{"compound": "beta-strontium disilicide", "system": "(110) face, film thickness 4.7 Å", "method": "PBEsol+D3(BJ)", "work function Φ [eV]": 2.96}
{"compound": "Ni2In-type MnNiGe", "system": "(11-20) face, film thickness 6.1 Å", "method": "PBE", "work function Φ [eV]": 4.67}
{"compound": "B2 AlPt", "system": "(110) face, film thickness 13.0 Å", "method": "PBEsol", "work function Φ [eV]": 4.85}
{"compound": "TiTaAl4", "space_group": "Amm2", "system": "(010) face, film thickness 3.9 Å", "method": "PBE", "work function Φ [eV]": 4.16}
{"compound": "AuCuSn2", "space_group": "P-3m1", "system": "(10-10) face, film thickness 14.7 Å", "method": "r2SCAN+rVV10+SOC", "work function Φ [eV]": 4.47}
{"compound": "Rh3Te4", "space_group": "C2/m", "system": "(001) face, film thickness 5.9 Å", "method": "AM05", "work function Φ [eV]": 4.67}
{"compound": "PtPb", "space_group": "P63/mmc", "system": "(11-20) surface, 4.3 Å film", "method": "PBE", "work function Φ [eV]": 4.04}
{"compound": "WMoSi4", "space_group": "C2/m", "system": "(100) surface, 7.8 Å film", "method": "LDA", "work function Φ [eV]": 4.61}
{"compound": "NbPS", "space_group": "Immm", "system": "(001) face, film thickness 6.0 Å", "method": "r2SCAN", "work function Φ [eV]": 5.17}
{"compound": "Li2Ga", "space_group": "Cmcm", "system": "(010) face, film thickness 14.0 Å", "method": "PBEsol+D3(BJ)", "work function Φ [eV]": 3.68}
{"compound": "AlScO3", "space_group": "P3m1", "system": "2D slab, 3-layer-thick film", "method": "PBE+D3(BJ)", "remark": "doubtful", "work function Φ [eV]": 8.75}
{"compound": "FeSi-type RuGe", "system": "(001) face, film thickness 12.2 Å", "method": "LDA", "work function Φ [eV]": 4.88}
{"compound": "Cu (copper)", "system": "(111) thin film, thickness ~10 Å, Ni replacing the outermost Cu atoms", "method": "PBE", "work function Φ [eV]": 4.83}
{"compound": "Ti3N2", "space_group": "R-3c", "system": "(0001) face, film thickness 7.2 Å", "method": "WC", "work function Φ [eV]": 4.34}
{"compound": "Mg3Zn2O5", "space_group": "C2/m", "system": "(100) face, film thickness 8.6 Å", "method": "PBEsol", "work function Φ [eV]": 5.11}
{"compound": "W2MoReSeS7", "system": "sheet", "method": "r2SCAN", "remark": "doubtful", "work function Φ [eV]": 4.02}
{"compound": "WNbSi4", "space_group": "I41/amd", "system": "(001) face, film thickness 4.0 Å", "method": "r2SCAN", "work function Φ [eV]": 4.45}
{"compound": "PtPd3Ni2Si3", "space_group": "Amm2", "system": "(010) surface, 21.1 Å film", "method": "WC", "work function Φ [eV]": 4.61}
{"compound": "HfMnGe", "space_group": "P-62m", "system": "(10-10) face, film thickness 5.7 Å", "method": "PBEsol", "work function Φ [eV]": 3.81}
{"compound": "ZrN (zirconium(III) nitride)", "system": "(10-10) thin film, thickness ~8 Å, C replacing the outermost N atoms", "method": "PBE", "work function Φ [eV]": 4.56}
{"compound": "CoFe", "system": "(010) film, about 8 Å thick ({110} on the underlying cubic axes)", "method": "optB86b-vdW", "work function Φ [eV]": 5.11}
{"compound": "MnP-type platinum monogermanide", "system": "(010) face, film thickness 3.7 Å", "method": "PBEsol", "work function Φ [eV]": 4.97}
{"compound": "Ni2GeSi", "space_group": "P21/m", "system": "(010) face, film thickness 5.0 Å", "method": "PBEsol", "work function Φ [eV]": 4.62}
{"compound": "PdSe2", "space_group": "Pa-3", "system": "(111) surface, 3.7 Å film", "method": "r2SCAN", "work function Φ [eV]": 5.27, "measured": "PdSe2 (puckered pentagonal layered, Pbca): work function 4.88 eV (film, 20 layers, Kelvin probe force microscopy)"}